Calculated properties

formula; space group; method; remark; ω_max(Γ) [1/cm]; observed
NiSi; Pmmn; DFT-PBEsol; without LO-TO splitting; 414; NiSi (Pnma): highest zone-centre phonon 398 cm⁻¹ (film, Raman scattering at room temperature)
C2K2Pd; #164; DFT (LDA); without LO-TO splitting; 1861; highest zone-centre phonon 1850 cm⁻¹ (powder, Raman)